Simulation summary

We ran BEEF-vdW on GaAl<sub>3</sub>N<sub>3</sub>As (P3m1, trigonal) (remark: without LO-TO splitting) and found that its highest Γ-point phonon frequency is 698 1/cm. When Ta<sub>2</sub>Se<sub>3</sub> (P2<sub>1</sub>/m, monoclinic) (+1.2% isotropic strain within the (100) plane) is calculated with MACE-MPA-0 (machine-learned potential) (remark: without LO-TO splitting), the highest Γ-point phonon frequency is 239 1/cm. We ran DFT-r2SCAN on L12 Ni<sub>3</sub>In (uniaxially strained by -1% along [110]) (remark: without LO-TO splitting) and found that its highest Γ-point phonon frequency is 262 1/cm. We ran PET-MAD-S 1.6 (machine-learned potential) on wolframite InNbO<sub>4</sub> (under +4.5% shear between [100] and [010]) (remark: without LO-TO splitting) and found that its highest Γ-point phonon frequency is 784 1/cm. Measurements on unstrained InNbO4 (P2/c) find a highest zone-centre phonon of 817 cm⁻¹ (powder, Raman spectroscopy). We ran DFT-HSE06 on NiAu<sub>2</sub>Zn (Fm-3m, cubic) (remark: without LO-TO splitting) and found that its highest Γ-point phonon frequency is 180 1/cm. When ZnAsS<sub>3</sub> (C2/m, monoclinic) is calculated with PET-MAD-S 1.6+D3(BJ) (machine-learned potential) (remark: without LO-TO splitting), the highest Γ-point phonon frequency is 427 1/cm. When LaAlF<sub>6</sub> (R-3, rhombohedral) is calculated with AM05 (remark: without LO-TO splitting), the highest Γ-point phonon frequency is 632 1/cm. When Sr<sub>2</sub>CuZnO<sub>4</sub> (P4/mmm, tetragonal) ((001)-plane biaxial strain: +2%, cell clamped out of plane) is calculated with DFT-r2SCAN (remark: without LO-TO splitting), the highest Γ-point phonon frequency is 757 1/cm. We ran DFT-HSE06 on Ru<sub>3</sub>Cu (Pmmm, orthorhombic) (remark: without LO-TO splitting) and found that its highest Γ-point phonon frequency is 261 1/cm. We ran DFT-PBEsol on ScCo<sub>3</sub>B (Pm-3m, cubic) (remark: without LO-TO splitting) and found that its highest Γ-point phonon frequency is 703 1/cm. We ran PET-OMat-S (machine-learned potential) on CaMgZn2Al (I-4m2) (remark: without LO-TO splitting) and found that its highest Γ-point phonon frequency is 266 1/cm. We ran DFT-r2SCAN on Mg<sub>4</sub>SnSe<sub>2</sub>Te<sub>3</sub> (R3m, rhombohedral) (remark: without LO-TO splitting) and found that its highest Γ-point phonon frequency is 291 1/cm. We ran DFT-PBEsol on Mg<sub>3</sub>Ti<sub>4</sub>Al (P4/mmm, tetragonal) (remark: without LO-TO splitting) and found that its highest Γ-point phonon frequency is 309 1/cm. When Li3AgCl4 (I-42m) is calculated with DFT-HSE06 (remark: without LO-TO splitting), the highest Γ-point phonon frequency is 364 1/cm. When CdY<sub>2</sub>Ag (P4/mmm, tetragonal) ((001)-plane biaxial strain: +2.4%, cell clamped out of plane) is calculated with MACE-MPA-0 (machine-learned potential) (remark: without LO-TO splitting), the highest Γ-point phonon frequency is 114 1/cm. We ran MACE-MPA-0 (machine-learned potential) on Ti<sub>3</sub>MoSi<sub>2</sub> (Fmm2, orthorhombic) (uniaxially strained by +1% along [010]) (remark: without LO-TO splitting) and found that its highest Γ-point phonon frequency is 343 1/cm. We ran MACE-MPA-0 (machine-learned potential) on Y<sub>2</sub>LuCrO (P4/mmm, tetragonal) (at 15 GPa) (remark: without LO-TO splitting) and found that its highest Γ-point phonon frequency is 453 1/cm. When L12 TaCo<sub>3</sub> (Pm-3m, cubic) (+2.4% isotropic strain within the (111) plane) is calculated with DFT (LDA) (remark: without LO-TO splitting), the highest Γ-point phonon frequency is 270 1/cm. We ran PET-MAD-S 1.6 (machine-learned potential) on Zn4SSeTe2 (I-42m) (remark: without LO-TO splitting) and found that its highest Γ-point phonon frequency is 273 1/cm. When WAgGa2 (P4/mmm) is calculated with DFT-PBEsol (remark: without LO-TO splitting), the highest Γ-point phonon frequency is 222 1/cm. We ran DFT-r2SCAN on SrTiO<sub>3</sub> (R3c, rhombohedral) (remark: without LO-TO splitting) and found that its highest Γ-point phonon frequency is 838 1/cm. In the lab, SrTiO3 (cubic perovskite, Pm-3m) shows a highest zone-centre phonon of 546.1 cm⁻¹ (single crystal, 300 K, FTIR reflectivity). We ran DFT-PBEsol on ordered PbGe<sub>0.75</sub>Sn<sub>0.25</sub> (R3m, rhombohedral) (remark: without LO-TO splitting) and found that its highest Γ-point phonon frequency is 226 1/cm. We ran DFT-PBEsol on LaScCS (R3m, rhombohedral) (remark: without LO-TO splitting) and found that its highest Γ-point phonon frequency is 469 1/cm. When BaMoO<sub>4</sub> (P2<sub>1</sub>/m, monoclinic) is calculated with DFT-PBEsol (remark: without LO-TO splitting), the highest Γ-point phonon frequency is 899 1/cm. Measurements on BaMoO4 (I41/a) find a highest zone-centre phonon of 892 cm⁻¹ (spontaneous Raman).